| Formula | Symmetry | System | experiment | Theory | Remark | Result |
|---|---|---|---|---|---|---|
| ZrTa2HfSi4 | Pmm2, No. 25 | +2% biaxial strain in the (001) plane | - | r2SCAN | - | volume 17.1 Å³/atom |
| MoW3S4Te4 | P3m1, No. 156 | +2% biaxial strain in the (0001) plane | - | rev-vdW-DF2 | - | lattice constant a 3.411 Å; lattice constant c 26.21 Å; density 8.090 g/cm³; mean distance to the nearest neighbour 2.570 Å; shortest distance from Mo to its first shell of neighbours 2.448 Å; longest distance from Mo to its first shell of neighbours 2.730 Å |
| MnPd | P4/mmm | - | - | PBE | doubtful: it includes the strain energy of another functional's geometry | energy of formation -0.29 eV/atom |
| TaLi2Se2 | P-4m2, No. 115 | - | - | LDA | - | energy of formation -0.48 eV/atom |
| Hf2LaNaO6 | I-42m, No. 121 | - | - | PBEsol | - | volume 13.1 Å³/atom |
| bcc columbium | - | - | volume 18.07 Å³/atom (diffraction) | PBEsol | - | volume 17.5 Å³/atom |
| hexagonal niobium diboride | - | - | - | LDA | - | density of states within about 0.2 eV of the Fermi level 0.328 states/eV per atom; mean Fermi velocity 8.484 10⁵ m/s |
| MoW2TaS8 | Pmm2, No. 25 | -1% uniaxial strain along [100] | - | LDA | - | volume 16.9 Å³/atom |
| Na3Li2F5 | R-3m | +1.5% uniaxial strain along [0001] | - | PET-MAD-S 1.6 (machine-learned potential) | - | energy relative to the unstrained cell 0.714 meV/atom; uniaxial stress, positive in tension 1.440 GPa |
| tetragonal Ruddlesden-Popper Hf2Sr3O7 | I4/mmm, No. 139 | -2% uniaxial strain along [110] | - | SevenNet-l3i5 (machine-learned potential) | - | volume 14.8 Å³/atom |
| GaSbSeTe2 | - | 2D sheet | - | PET-OMat-S (machine-learned potential) | without LO-TO splitting | top optical phonon 197 cm-1 |
| Sn2Si7C | P1, No. 1 | +2.4% biaxial strain in the (001) plane | - | SevenNet-l3i5 (machine-learned potential) | doubtful: it relaxed to a cell whose proportions differ from the given one's by over 8% | energy relative to the unstrained cell 7.563 meV/atom; mean in-plane stress, positive in tension 2.433 GPa |